DFT results

crystal & space group & case & expt. & method & remark & result \\
\hline
orthorhombic ScInTe$_{3}$ & Fddd & - & - & r2SCAN meta-GGA & - & net spin moment 0.00 μ_B/atom \\
rhombohedral Sr$_{7}$MnZr$_{8}$(BO$_{3}$)$_{16}$ & R-3 & - & - & r2SCAN0 & - & V/N 11.9 Å³/atom \\
triclinic Na$_{24}$Er$_{7}$ScBr$_{48}$ & P-1 & - & - & r2SCAN+rVV10 & 4f levels left out & calculated energy band gap 3.75 eV \\
monoclinic Na$_{2}$Zn$_{2}$C$_{12}$O$_{12}$·2H$_{2}$O & P2$_{1}$/c & - & - & r2SCAN meta-GGA & - & modulus of elasticity in shear 22 GPa; Young's modulus E 57 GPa \\
orthorhombic Cu$_{4}$TeSe$_{5}$ & Pmmn & - & - & r2SCAN meta-GGA & - & formation enthalpy -0.07 eV/atom \\
Na2Cu5Si4O14 & P-1 & - & - & r2SCAN meta-GGA & - & formation enthalpy -1.99 eV/atom \\
YbCoB5O10 & P21/c & - & volume 8.96 Å³/atom (diffraction) & r2SCAN+U & - & V/N 8.8 Å³/atom \\
monoclinic Be$_{2}$GeSiN$_{4}$ & Pc & (010) face & - & r2SCAN meta-GGA & - & surface energy 2.28 J/m^2 \\
tetragonal Ba$_{3}$HfTa$_{4}$O$_{15}$ & P4/mbm & - & - & r2SCAN+rVV10 & - & bulk elastic modulus 185 GPa \\
monoclinic Ag$_{2}$HgSiSeS$_{3}$ & Cm & - & - & r2SCAN meta-GGA & - & ion-clamped dielectric constant (r²SCAN) 7.26 \\
tetragonal SnHgRb$_2$Te$_4$ & I$\bar{4}$2m, tetragonal & - & - & an optimally tuned hybrid (PBE-based) & - & tuned short-range exact-exchange admixture 31.6 %; spread of the Wannier function used for tuning 3.11 Å² \\
orthorhombic Sc$_{5}$As$_{3}$ & Pnma & - & - & r2SCAN+rVV10 & - & net spin moment 0.00 μ_B/atom \\